Calculated properties

According to r2SCAN, Mn3Te2Se2 [C2/m] has a volume per atom of 23.3 Å3/atom.
At the r2SCAN level, WAl4 [Cm] shows a volume per atom of 15.8 Å3/atom.
At the r2SCAN level, Y3Cr8Al28 [C2/m] shows a volume per atom of 16.3 Å3/atom.
According to r2SCAN, CaScF5 [Immm] has a volume per atom of 15.9 Å3/atom.
At the r2SCAN level, Ca3Mg2Au3 [P6_3/mcm] shows a volume per atom of 23.9 Å3/atom.
According to r2SCAN, Na3Sc2InS6 [C2/m] has a volume per atom of 20.4 Å3/atom.
At the r2SCAN level, TiCoNiSn [F-43m] shows a volume per atom of 14.1 Å3/atom.
At the r²SCAN+U+rVV10 level, C4H16Mo4N2O14 [P-1] shows a volume per atom of 9.8 Å3/atom.
According to r²SCAN+rVV10, C13H13ClN2OS [P-1] has a volume per atom of 10.5 Å3/atom.
At the r2SCAN level, Sr3CdRhO6 [R-3c] shows a volume per atom of 14.1 Å3/atom.
According to r2SCAN, Mg2Pd4Sn3 [C2/m] has a volume per atom of 18.4 Å3/atom.
At the r2SCAN level, Sr5AgAu [P21/m] shows a volume per atom of 41.6 Å3/atom.
At the r²SCAN+U level, Cs2Fe2P3O8F7 [Aea2] shows a volume per atom of 15.9 Å3/atom.
At the r²SCAN+rVV10 level, C2H14B2N2 [P2_1/c] shows a volume per atom of 7.9 Å3/atom. As measured, it has a volume of 8.33 Å³/atom (100 K, diffraction).
At the r2SCAN level, Ca2Zn3InGa4 [P-4m2] shows a volume per atom of 19.8 Å3/atom.
According to r²SCAN+U, iron(II) selenate [Cmcm] has a volume per atom of 12.6 Å3/atom.
According to r2SCAN, La2NiAg3 [Pmm2] has a volume per atom of 23.6 Å3/atom.
At the r²SCAN+rVV10 level, potassium disulfide [P6_3/mmc] shows a volume per atom of 29.1 Å3/atom.
At the r2SCAN level, RbLiAc2O4 [Cmcm] shows a volume per atom of 18.9 Å3/atom.
According to r2SCAN, VPdPt14 [P4/mmm] has a volume per atom of 15.1 Å3/atom.
According to r2SCAN, Y2MnIr4Ga3 [P-4m2] has a volume per atom of 17.9 Å3/atom.
According to r2SCAN, La3CuN [Pnma] has a volume per atom of 24.8 Å3/atom.
At the r2SCAN level, Ni2Pt [Pm] shows a volume per atom of 12.3 Å3/atom.
At the r²SCAN+rVV10 level, C15H12BrNO [P2_1] shows a volume per atom of 10.0 Å3/atom.
According to r2SCAN, La3IrSn3Ge2 [P-62m] has a volume per atom of 25.2 Å3/atom.
At the r2SCAN level, Ba4Sr9Ca2 [P-1] shows a volume per atom of 56.2 Å3/atom.
At the r2SCAN level, Rb2OsF6 [I4/mmm] shows a volume per atom of 17.7 Å3/atom.
At the r2SCAN level, Pd4TlSb2As [Imm2] shows a volume per atom of 19.9 Å3/atom.
According to r²SCAN+rVV10, OsSe2 [C2/m] has a volume per atom of 21.0 Å3/atom. As measured, OsSe2 (Pa-3) has a volume of 17.52 Å³/atom (diffraction).
According to r²SCAN+rVV10, MgSbSe2Br [C2/m] has a volume per atom of 25.9 Å3/atom.
According to r²SCAN+rVV10, C5H10Br2O2 [P2_1/c] has a volume per atom of 10.3 Å3/atom. Experiment gives C5H10Br2O2 (P21/c) a volume of 10.78 Å³/atom (173 K, diffraction).
According to r2SCAN, HfZr3Rh4 [P4/mmm] has a volume per atom of 17.6 Å3/atom.